First-principles data

CrB-type NbB, +0.75% equibiaxial strain in (001) by DFT-PBEsol -> calculated band gap 0.00 eV [expt.: unstrained NbB (Cmcm): band gap 0 eV (a metal, no gap)]
sigma-phase Ta2Al, -1.2% equibiaxial strain in (001) by EAM (force field) -> energy relative to the unstrained cell 4.344 meV/atom, mean in-plane stress, positive in tension -3.242 GPa
CsInVCl6 [P312], spins up-down-up-down by DFT (LDA) -> net magnetic moment 0.00 μB per atom
C6Cl8O4 [P-1], at 3 GPa by r²SCAN+D3(BJ) (remark: doubtful) -> mean electron effective mass 5.29 electron masses
CaNa2I4 [C2/m, monoclinic] by DFT-HSE06 (remark: doubtful: it includes the strain energy of another functional's geometry) -> formation energy -1.57 eV per atom
Sc6IrCo5 [Cmmm, orthorhombic], [001] axis strained uniaxially by +4.5% by MS-PBEl -> net magnetic moment 0.13 μB per atom
CsRbCaFeH6 [P3m1, trigonal] by DFT-PBEsol -> elastic constant C33 75.79 GPa, elastic constant C44 6.00 GPa, Poisson's ratio (Hill average) 0.236, longitudinal speed of sound in a polycrystal 3.165 km/s, transverse speed of sound in a polycrystal 1.860 km/s, elastic Debye temperature 233.9 K
Nb2Ir3Ru3 [P-3m1, trigonal] by DFT (LDA) -> volume 14.4 Å³ per atom
Cs2KMoBrCl5 [I4mm] by BEEF-vdW -> volume 34.9 Å³ per atom
ordered Hf0.25Zr0.25Ti0.5NbGe [Amm2, orthorhombic], at a pressure of 16 GPa by TM -> density of states within about 0.4 eV of the Fermi level 0.497 states/eV per atom
Sb4MnSe8 [R-3m, rhombohedral], +2.4% equibiaxial strain in (0001) by DFT-r2SCAN -> net magnetic moment 0.31 μB per atom
U2N2Se [P-3m1, trigonal] by DFT-r2SCAN -> formation energy -1.81 eV per atom
ScAlO3 [R-3c, rhombohedral] by DFT-r2SCAN -> mean electron effective mass 2.26 electron masses
ordered Mg0.5Cd0.5S0.5Te0.25Se0.25 [P4/mmm, tetragonal] by r²SCAN+D3(BJ) -> volume 21.7 Å³ per atom
Li3La3Pd2PtSi3 [Imm2, orthorhombic] by DFT-r2SCAN -> calculated band gap 0.31 eV
Al6P3AsSb2 [P3m1, trigonal] by DFT-HSE06 -> mean electron effective mass 0.35 electron masses
CoPt4 [I4/mmm, tetragonal], opposite spins on successive (110) layers by DFT-r2SCAN -> net magnetic moment 0.00 μB per atom
Pt7Ni4 [P-1, triclinic] by PET-OMat-S (machine-learned potential) -> formation energy -0.06 eV per atom
stannite-type Cu2HgSiTe4, [100] axis strained uniaxially by -2% by DFT-HSE06 -> calculated smallest direct gap 0.857 eV, energy relative to the unstrained cell 1.496 meV/atom, uniaxial stress, positive in tension -0.771 GPa
ordered ZrI2.5Cl0.5 [Amm2, orthorhombic] by r²SCAN+D3(BJ)-ATM -> formation energy -1.51 eV per atom
Sr3Li2Zn2Sb4 [P-3m1, trigonal] by MACE-MPA-0 (machine-learned potential) -> shear modulus (Hill average) 23.42 GPa, Young's modulus (Hill average) 58.62 GPa, elastic constant C11 81.07 GPa, elastic constant C12 23.27 GPa, elastic constant C13 24.30 GPa, elastic constant C33 54.07 GPa
CaTiSiGeO7 [P1, triclinic] by vdW-DF2 (remark: doubtful: it includes the strain energy of another functional's geometry) -> formation energy -2.87 eV per atom
alpha-CF4, at a pressure of 8 GPa by rVV10 -> volume 9.4 Å³ per atom [expt.: CF4 (C2/c) at ambient pressure: volume 13.32 Å³/atom (diffraction)]
C8H9NOSe [P-1], at 1.5 GPa by GAM -> hole mass (harmonic mean over directions) 3.649 m_e
Cr3Nb7 [C2/m, monoclinic] by DFT-r2SCAN -> density 8.344 g/cm³, mean distance to the nearest neighbour 2.637 Å, lattice constant a 13.00 Å, lattice constant b 4.579 Å, lattice constant c 5.428 Å, β of the conventional cell 96.61 °
C4H6Cl10Si4 [P-1, triclinic] by HSE06+D3(BJ) -> calculated smallest direct gap 6.532 eV, hole mass (harmonic mean over directions) 1.971 m_e
W2MoReSe8 [Imm2, orthorhombic], +1% equibiaxial strain in (010) by r²SCAN+D3(BJ) -> longest distance from Se to its first shell of neighbours 2.583 Å, strain normal to the (010) plane -0.601 %
MnFe4Pd2Ni [P4/mmm, tetragonal], [100] axis strained uniaxially by +1.2% by DFT-r2SCAN -> reflectance at 589 nm 60.19 %, refractive index at 589 nm 2.951, extinction coefficient at 589 nm 3.747, refractive index at 193 nm 1.104, extinction coefficient at 193 nm 1.745
La4IrSeS2 [P2/m, monoclinic] by DFT-r2SCAN -> volume 27.0 Å³ per atom
In2CF2 [P-3m1, trigonal] by DFT-PBEsol -> density 7.093 g/cm³, mean distance to the nearest neighbour 2.349 Å, lattice constant a 3.561 Å, lattice constant c 5.963 Å, mean distance from the In site to its 7 nearest neighbours 2.374 Å
Pu3Si2 [P4/mbm] by DFT-PBEsol -> density of states within about 0.2 eV of the Fermi level 3.600 states/eV per atom, spin polarisation near the Fermi level 77.10 %, largest spin moment on one atom 4.898 μB
CAsF5N2OSe2 [P21/c, monoclinic] by r²SCAN+D3(BJ) -> formation energy -1.11 eV per atom